DFT results

[AM05] CdMg2ZnTe4 [Pmm2, No. 25]: average volume per atom = 32.5 Å³ per atom
[DFT-PBEsol] Ta2Cr [I4/mmm], +1% uniaxial strain along [110]: average volume per atom = 15.5 Å³ per atom
[DFT-PBEsol] ordered In4.5Ga0.5Pb [P4/mmm, No. 123]: average volume per atom = 26.0 Å³ per atom
[DFT-PBEsol] Pb4CdS2Te3 [Cm, No. 8], under 2 GPa pressure: average volume per atom = 27.9 Å³ per atom
[DFT-r2SCAN] Pd7Al3 [C2/m]: average volume per atom = 14.4 Å³ per atom
[r2SCAN+D3(BJ)] C3H3ClN2O3 [P21/m]: average volume per atom = 11.2 Å³ per atom
[r2SCAN-L] RuIrCu2Al2 [Fmm2]: average volume per atom = 13.7 Å³ per atom
[DFT-HSE06] LaAgTiO4 [P4/nmm], at 12 GPa: average volume per atom = 12.3 Å³ per atom [measured: LaAgTiO4 (P4/nmm) at ambient pressure: volume 13.31 Å³/atom (diffraction)]
[SevenNet-l3i5 (machine-learned potential)] Ca3Ag4In2 [C2/m], -1.2% uniaxial strain along [100]: average volume per atom = 24.8 Å³ per atom
[HSEsol] CaIrPb2 [Cmcm], +1% biaxial strain in the (001) plane: average volume per atom = 23.5 Å³ per atom
[MACE-MPA-0 (machine-learned potential)] Pb2Zn2SeTe3 [P-4m2], at 3 GPa: average volume per atom = 33.1 Å³ per atom
[MACE-MPA-0 (machine-learned potential)] Sc3Hf2ZrIr6 [Cmmm, No. 65] (remark: doubtful: it relaxed to a cell whose proportions differ from the given one's by over 8%): average volume per atom = 17.4 Å³ per atom
[DFT-HSE06] BeHg3S4 [P-43m, No. 215]: average volume per atom = 22.5 Å³ per atom
[PET-MAD-S 1.6 (machine-learned potential)] K2CuAuF6 [I4/mmm, No. 139]: average volume per atom = 15.5 Å³ per atom
[DFT-PBEsol] ZrPt2Cu [I4/mmm, No. 139]: average volume per atom = 15.4 Å³ per atom
[DFT-r2SCAN] Al4B2As5Sb [P3m1, No. 156]: average volume per atom = 20.8 Å³ per atom
[MACE-MPA-0 (machine-learned potential)] Ni2AuAgIn2 [Amm2, No. 38]: average volume per atom = 18.9 Å³ per atom
[DFT-PBEsol] Al6N2P3As [P3m1], at 2 GPa: average volume per atom = 16.9 Å³ per atom
[PET-MAD-S 1.6 (machine-learned potential)] beta-MoB [Cmcm], -1.6% uniaxial strain along [010]: average volume per atom = 10.2 Å³ per atom [measured: unstrained MoB (I41/amd): volume 10.23 Å³/atom (diffraction)]
[DFT-HSE06] K2SeF2Cl4 [I4/mmm, No. 139]: average volume per atom = 25.1 Å³ per atom
[SevenNet-l3i5 (machine-learned potential)] Mn2Pd3Ni3 [Pmmm, No. 47]: average volume per atom = 13.1 Å³ per atom
[DFT-HSE06] Pd2CuSn [P4/mmm]: average volume per atom = 15.4 Å³ per atom
[DFT-PBEsol] Pt [R-3m], +2% biaxial strain in the (0001) plane: average volume per atom = 15.3 Å³ per atom [measured: unstrained Pt (Fm-3m): volume 15.09 Å³/atom (diffraction)]
[DFT-PBEsol] FeCoNi2 [I4/mmm], +1.2% biaxial strain in the (001) plane: average volume per atom = 10.7 Å³ per atom